Computed values

3C-aluminum nitride by PET-OMat-S (machine-learned potential) → bulk modulus 190 GPa; vs observed: AlN (wurtzite, P63mc): bulk modulus = 208 GPa
germanium, at p = 1.5 GPa by Tersoff (force field) → bulk modulus 82 GPa; vs observed: Ge (Fd-3m) at ambient pressure: bulk modulus = 77.2 GPa
barium zirconium selenide in Pnma by PET-OMAD-S (machine-learned potential) → bulk modulus 46 GPa
ordered Hf0.5Zr1.5CN in Cm by PET-OMAD-S (machine-learned potential) → bulk modulus 231 GPa
B4AlNSb4 in R3m by SevenNet-0 (machine-learned potential) → bulk modulus 86 GPa
LuScB2S6 in R-3 by PET-OMat-S+D3(BJ) (machine-learned potential) → bulk modulus 75 GPa
hawleyite (cadmium sulfide) by DFT-PBEsol → bulk modulus 61 GPa; vs observed: CdS (greenockite, P63mc): bulk modulus = 60.7 GPa (single crystal, 298 K, adiabatic, constant electric field)
hexagonal chromium disilicide by DFT-PBE → bulk modulus 196 GPa; vs observed: bulk modulus = 172 GPa (single crystal)
Cd2SSe in P3m1, on the lattice of Hg2SSe by PET-OMat-S (machine-learned potential) → bulk modulus 41 GPa
ordered InSbSe0.5Te2.5 in R3m by SevenNet-0+D3(BJ) (machine-learned potential) → bulk modulus 40 GPa
CaMnS2 in I41/amd by DFT-PBE → bulk modulus 66 GPa
BaSr2Ti3O9 in P-3m1 by DFT-PBE → bulk modulus 168 GPa
ordered ZnTe0.25Se0.5S0.25 in P-42m by Stillinger-Weber (force field) → bulk modulus 76 GPa
MgCdAl4O8 in F-43m by DFT-PBEsol → bulk modulus 190 GPa
Na6AsBi in P-6m2 by PBE+D3(BJ) → bulk modulus 22 GPa
Sr2NbTiO6 in P4/mmm by SevenNet-l3i5 (machine-learned potential) → bulk modulus 163 GPa